DFT results

DFT (r2SCAN) predicts that YSc5N6 (space group #12) (remark: without LO-TO splitting) has a highest zone-center phonon of 643 cm⁻¹. DFT (r2SCAN) predicts that Ca3Ga3SbSi2O14 (space group #150) (remark: without LO-TO splitting) has a highest zone-center phonon of 997 cm⁻¹. r2SCAN+U predicts that Sr2FeO3 (space group #71) (remark: without LO-TO splitting) has a highest zone-center phonon of 566 cm⁻¹. DFT (r2SCAN) gives Ga2AlCrSe6 (space group #15) (remark: without LO-TO splitting) a highest zone-center phonon of 310 cm⁻¹. DFT (r2SCAN) predicts that YPd2O4 (space group #88) (remark: without LO-TO splitting) has a highest zone-center phonon of 604 cm⁻¹. DFT (r2SCAN) predicts that ScAlTeO6 (space group #163) (remark: without LO-TO splitting) has a highest zone-center phonon of 793 cm⁻¹. DFT (r2SCAN) predicts that GdGaO3 (space group #167) (remark: has imaginary modes; without LO-TO splitting) has a highest zone-center phonon of 727 cm⁻¹. DFT (r2SCAN) gives CaRu2O6 (space group Pnma) (remark: without LO-TO splitting) a highest zone-center phonon of 759 cm⁻¹. r2SCAN+U predicts that LiCeP4O12 (space group #15) (remark: without LO-TO splitting) has a highest zone-center phonon of 1310 cm⁻¹. DFT (r2SCAN) predicts that NdP5 (space group #11) (remark: without LO-TO splitting) has a highest zone-center phonon of 501 cm⁻¹. r2SCAN+U gives Ba3BiFe2O8 (space group #164) (remark: has imaginary modes; without LO-TO splitting) a highest zone-center phonon of 731 cm⁻¹. DFT (r2SCAN) gives zincblende CuCl (space group #216) (remark: without LO-TO splitting) a highest zone-center phonon of 156 cm⁻¹. As measured, it has a highest zone-centre phonon of 173 cm⁻¹ (single crystal, 80 K, Raman). DFT (r2SCAN) predicts that LaGaO3 (space group #74) (remark: without LO-TO splitting) has a highest zone-center phonon of 718 cm⁻¹. DFT (r2SCAN) gives Sr3Ga2N4 (space group Pnna) (remark: without LO-TO splitting) a highest zone-center phonon of 640 cm⁻¹. DFT (r2SCAN) gives Sr2PdPtO6 (space group #148) (remark: without LO-TO splitting) a highest zone-center phonon of 608 cm⁻¹. DFT (r2SCAN) gives Mg2AlCr3S8 (space group #166) (remark: without LO-TO splitting) a highest zone-center phonon of 394 cm⁻¹.